Computed values

PdSe2 (Pa-3), Ca substituting for Pd, 1 in 16 by r2SCAN+SOC (remark: doubtful: it includes the strain energy of another functional's geometry) → substitution energy -2.73 eV
orthorhombic RhW(100) surface (Pmma), 11.0 Å thick film by PBEsol → density of states within about 0.2 eV of the Fermi level 0.792 states/eV per atom
NbWMo2Si8 (I4/mmm) by HSE06 → density of states within about 0.4 eV of the Fermi level 0.184 states/eV per atom
tetragonal In11Ti5 (P4mm), substitutional Zn on the In site (Zn_In) (site 6 of 7), 1 out of 22 by r2SCAN → substitution energy 0.07 eV
tetragonal Al2Ga2InP5 (I-4m2) by PBEsol → elastic constant C13 61.29 GPa, elastic constant C33 122.8 GPa, elastic constant C44 57.29 GPa, Poisson's ratio (Hill average) 0.269, Vickers hardness (empirical estimate) 6.747 GPa
rhombohedral Hg2Cd3STe4(11-20) surface (R3m), 6.8 Å thick film by r2SCAN → surface energy 0.23 J/m²
triclinic CsH2N (P1), substitutional C on the N site (C_N), 1 out of 8 by HSE06 → calculated widest gap near the Fermi level 2.979 eV, calculated gap between filled and empty levels 2.979 eV, net spin moment of the cell 1 μB, largest spin moment on one atom 0.206 μB
LiAgAl2S4 (I-4), P substituting for S, 1 in 16 by r2SCAN → calculated widest gap near the Fermi level 2.232 eV, calculated gap between filled and empty levels 0.723 eV
tetragonal Al4ZnNi2Hf (I4/mmm), substitutional Ta on the Hf site (Ta_Hf), 1 out of 4 by optB88-vdW → density of states within about 0.4 eV of the Fermi level 0.361 states/eV per atom
hexagonal AgF (silver fluoride) (P6_3/mmc), (10-10) slab, 5.3 Å thick film by HSE06 (remark: doubtful: the cell's symmetry or starting geometry may have kept it from a lower structure) → calculated smallest direct gap 1.431 eV [experiment: bulk AgF (Fm-3m): smallest direct gap = 4.63 eV (single crystal, direct transition at zone centre)]
TaMnIr2 (P4/mmm) by r2SCAN → density of states within about 0.4 eV of the Fermi level 0.574 states/eV per atom, spin polarisation near the Fermi level -20.06 %, largest spin moment on one atom 3.693 μB
orthorhombic TiHf3N (Amm2) by r2SCAN+rVV10+SOC (remark: doubtful: the cell and its end members may not have kept one structure) → energy of mixing from Ti4N and Hf4N in the Cmmm structure 26.15 meV/atom
BaIrPdIn2 (P4/nmm) by PET-OMat-S (machine-learned potential) → volume 24.8 Å³ per atom
In3GaAl4P8 (P3m1), Si substituting for Ga, 1 in 4 by HSE06 (remark: doubtful: it includes the strain energy of another functional's geometry) → substitution energy 1.68 eV
orthorhombic GaAuCa2(010) surface (Amm2), 8.2 Å thick film by r2SCAN → work function 3.06 eV
orthorhombic Ni9PtCo2Fe4 (Pmmm) by HSE06 → density of states within about 0.4 eV of the Fermi level 0.222 states/eV per atom, spin polarisation near the Fermi level -17.78 %, largest spin moment on one atom 3.514 μB
monoclinic Ga2S3 (Cc) by LDA → calculated widest gap near the Fermi level 1.641 eV, calculated gap between filled and empty levels 1.641 eV [experiment: band gap = 3.2 eV]
Cd5Zn2Se3Te4 (R3m), Sb substituting for Se (site 2 of 3), 1 in 9 by HSE06 → calculated widest gap near the Fermi level 1.107 eV, calculated gap between filled and empty levels 0.000 eV
tetragonal WNbCu6Te8 (P-4m2), neutral Cu vacancy (V_Cu) (site 2 of 3), 32 atoms per supercell, pure elements as reference by HSE06 (remark: doubtful: it includes the strain energy of another functional's geometry) → formation energy 0.06 eV
cubic Ni5Mo (F-43m), substitutional Nb on the Mo site (Nb_Mo), 1 out of 4 by HSE06 → density of states within about 0.4 eV of the Fermi level 0.545 states/eV per atom
tetragonal In2Ba3O5Se (P4/mmm), neutral native Ba interstitial (Ba_i), 33 atoms per supercell, pure elements as reference by vdW-DF3-opt2 (remark: doubtful: it includes the strain energy of another functional's geometry) → formation energy 4.59 eV
α-Zn3BPO7 by HSE06 → calculated widest gap near the Fermi level 5.245 eV, calculated gap between filled and empty levels 5.245 eV
tetragonal ZnPdPtSc(100) surface (I-4m2), 8.2 Å thick film by PBEsol → calculated band gap 0.00 eV
orthorhombic ZnCd2Mg2S5 (Imm2), substitutional As on the S site (As_S) (site 5 of 5), 1 out of 15 by r2SCAN → lattice constant a 3.966 Å, lattice constant b 4.053 Å, lattice constant c 28.97 Å, mean distance from the doped site to its 4 nearest neighbours 2.599 Å, change in volume per atom 1.033 %
BaScAuTe3 (P21/m), (110) surface, 11.5 Å film by HSEsol → calculated smallest direct gap 1.586 eV
MgHg2Se3 (Imm2), (010) surface, 12.9 Å film by SevenNet-0 (machine-learned potential) → surface energy 0.11 J/m²
chalcopyrite BeCN2 by HSE06 → calculated band gap 5.19 eV
chalcopyrite magnesium silicon arsenide, substitutional Pd on the Mg site (Pd_Mg), 1 out of 16 by r2SCAN+D3(BJ) → calculated widest gap near the Fermi level 0.638 eV, calculated gap between filled and empty levels 0.606 eV [experiment: undoped MgSiAs2 (I-42d): band gap = 1.83 eV]
tetragonal ZnNi3Y2Ge4 (P-4m2) by r2SCAN+SOC → density of states within about 0.4 eV of the Fermi level 0.379 states/eV per atom
avogadrite (KBF4) (Pnma), (100) surface, 13.0 Å film by HSE06 → ionization potential 9.67 eV
cubic RuBa2NaO6(110) surface (Fm-3m), 5.8 Å thick film by HISS → electron affinity 4.46 eV
SrCuGe (P213), (001) surface, 9.7 Å film by r2SCAN (remark: doubtful: it includes the strain energy of another functional's geometry) → surface energy 0.87 J/m²